Calculated properties

compound; symmetry; system; method; remark; result; measured
cubic CoSb3 (cobalt triantimonide); Im-3, cubic; platinum incorporated on the cobalt sublattice, 1 in 8; vdW-DF-cx; -; calculated gap between filled and empty levels 0.000 eV; -
rhombohedral Bi7PdPt3Sb; R3, rhombohedral; -; MACE-MPA-0 (machine-learned potential); -; "shear modulus (Hill average) 25.79 GPa; Young's modulus (Hill average) 69.90 GPa; highest zone-centre vibration of the computed cell 147.9 cm⁻¹; energy of mixing from Pt3PdBi8 and Pt3PdSb8 in the R-3 structure 0.318 meV/atom; Poisson's ratio (Hill average) 0.355; longitudinal speed of sound in a polycrystal 3.088 km/s"; -
tetragonal RuTiGe; P4/nmm, tetragonal; (001) slab, 6.1 Å film; GGA-PBEsol; -; work function 3.78 eV; -
A-type Lu2O3; P-3m1; (0001) surface, 11.4 Å film; rSCAN; -; electron affinity 2.54 eV; Lu2O3 (Ia-3): electron affinity = 2 eV
Pd (palladium); -; -; GGA-PBE; -; "resistivity times mean free path, ρλ (mean over directions) 4.333 10⁻¹⁶ Ω m²; Poisson's ratio (Hill average) 0.386; longitudinal speed of sound in a polycrystal 4.415 km/s; transverse speed of sound in a polycrystal 1.901 km/s; elastic Debye temperature 257.7 K"; Poisson's ratio = 0.393 (polycrystal, 291 K, cast), longitudinal speed of sound = 4.64 km/s (cubic, 0 K), transverse speed of sound = 1.958 km/s (298 K, quasi-isotropic), Debye temperature = 283 K (fcc, 0 K, calorimetric)
rhombohedral Ga4PAs3; R3m, rhombohedral; (11-20) slab, 10.1 Å film; HSE03; -; calculated band gap 1.33 eV; Ga4PAs3 (alloy, F-43m): band gap = 1.72 eV (film, photoluminescence)
hexagonal Co6MoNb; P-6m2, hexagonal; gold incorporated on the cobalt sublattice (site 2 of 2), 1 in 18; r²SCAN; doubtful: the cells may be in different spin or electronic states, so their differences needn't come from the stated change; change in volume per atom 4.666 %; -
rhombohedral PtCo3GeSi3; R3, rhombohedral; -; WC; -; density of states within about 0.4 eV of the Fermi level 0.394 states/eV per atom; -
alpha-germanium(II) sulfide; -; two-dimensional crystal, 2 layers; rev-vdW-DF2; -; ionization energy 5.12 eV; GeS (orthorhombic (GeS-type, Pnma)): ionisation energy = 5.7 eV (photoemission)
monoclinic GaAlIn3As5; Cm, monoclinic; (010) slab, 8.4 Å film; GGA-PBEsol; -; surface energy 0.60 J/m²; -
monoclinic GeSi2N4; Pm, monoclinic; neutral nitrogen monovacancy (site 1 of 8), 28-atom cell, from the pure elements; revPBE+D3(BJ); doubtful: it includes the strain energy of another functional's geometry; formation energy 4.95 eV; -
SrPd2As2; I4/mmm; -; LDA; doubtful: it includes the strain energy of another functional's geometry; formation energy -0.80 eV per atom; -
tetragonal CdO (cadmium monoxide); P42/mnm, tetragonal; neutral oxygen monovacancy, 32-atom cell, O-rich; GGA-PBEsol; -; formation energy 2.40 eV; -
ZnMgCl4; -; copper incorporated on the zinc sublattice in a sheet, 25% Cu; AM05; -; electron affinity 6.85 eV; -
SnSi5; P3m1; Mg substituting for Si (site 2 of 5), 1 in 20; LDA; -; substitution energy 1.50 eV; -
KF; Fm-3m; (001) surface, 16.0 Å film; HSE; -; ionization energy 7.55 eV; KF (Fm-3m): ionisation energy = 10.44 eV (photoelectric threshold)
orthorhombic B3NP2; Imm2, orthorhombic; (100) slab, 6.0 Å film; r²SCAN; -; ionization energy 5.78 eV; -
antifluorite dimagnesium stannide; -; (111) slab, 11.8 Å film; r²SCAN+rVV10; -; electron affinity 3.07 eV; -
Sc2O3; P-3m1; N substituting for O (6-fold site), 11.1% N; WC; -; "calculated widest gap near the Fermi level 2.543 eV; calculated gap between filled and empty levels 0.000 eV"; undoped Sc2O3 (Ia-3): band gap = 5.9 eV (single crystal)
rhombohedral TiHfC; R3m, rhombohedral; (11-20) slab, 4.8 Å film; GGA-PBEsol; -; "mean distance to the nearest neighbour 2.074 Å; distance between the film's outermost nuclei 3.143 Å; shortest distance between two atoms 2.005 Å"; -
tetragonal Na4OBr2; I4/mmm, tetragonal; (001) slab, 7.3 Å film; LDA; -; ionization energy 4.54 eV; -
cubic Cu3Ni; Fm-3m, cubic; iron incorporated on the nickel sublattice, 1 in 8; PW91; -; "density of states within about 0.4 eV of the Fermi level 0.563 states/eV per atom; spin polarisation near the Fermi level -12.99 %; net spin moment of the cell 2.236 μB; largest spin moment on one atom 2.655 μB"; -
Sr2TiSnO6; P4/mmm; -; GGA-PBE; -; "density 5.582 g/cm³; mean distance to the nearest neighbour 2.154 Å; lattice constant a 5.681 Å; lattice constant c 4.035 Å; mean distance from Sr to its 12 nearest neighbours 2.845 Å"; -
tetragonal CoTi; P4/mmm, tetragonal; -; MEAM (force field); -; volume 12.5 Å³ per atom; -
hexagonal AlZr2N; P63/mmc, hexagonal; (10-10) slab, 8.4 Å film; AM05; doubtful: it includes the strain energy of another functional's geometry; surface energy 2.41 J/m²; -
zircon (ZrSiO4); -; (110) slab, 9.4 Å film; GGA-PBE; -; electron affinity 3.53 eV; -
Ta2O5; Cmmm; (010) surface, 19.5 Å film; MACE-MPA-0 (machine-learned potential); -; surface energy 0.69 J/m²; -
monoclinic PbSi5C6; Cm, monoclinic; germanium incorporated on the silicon sublattice (site 3 of 5), 1 in 10; GGA-PBEsol; -; substitution energy 1.03 eV; -
rhombohedral ZnScInO4; R3m, rhombohedral; -; SevenNet-0 (machine-learned potential); -; lowest optical phonon at the zone centre (negative if imaginary) 77.57 cm⁻¹; -
rhombohedral GaInP2; R-3m, rhombohedral; (11-20) slab, 7.6 Å film; GGA-PBE; -; "mean distance to the nearest neighbour 2.455 Å; distance between the film's outermost nuclei 6.081 Å; shortest distance between two atoms 2.368 Å"; -
CoCuGaAs; Pmn21; Hg substituting for Ga, 1 in 8; GGA-PBE; -; density of states within about 0.4 eV of the Fermi level 0.450 states/eV per atom; -
B2 HfRu; Pm-3m; (110) surface, 13.6 Å film; r²SCAN; doubtful: it includes the strain energy of another functional's geometry; surface energy 2.51 J/m²; -